DFT results

Cu$_{3}$Fe$_{2}$(SeO$_{3}$)$_{6}$ [P2$_{1}$/c] by r²SCAN+U → cell volume per atom 13.5 Å³/atom; vs experiment: volume = 13.24 Å³/atom (293 K, diffraction)
Y$_{5}$Al$_{2}$Te [I4/mcm] by r²SCAN → cell volume per atom 27.3 Å³/atom